Ir2Ga9 (Pc): calculated and measured properties

Band gap
- measured: 0 eV (distorted Co2Al9 type, a metal, no gap)
- calculated, DFT-r2SCAN: 0.00 eV

Debye temperature
- measured: 325 K (Rh2Ga9 type)
- calculated, DFT-r2SCAN: 332 K

Volume
- measured: 16.48 Å³/atom (diffraction)
- calculated, DFT-r2SCAN: 16.39 Å³/atom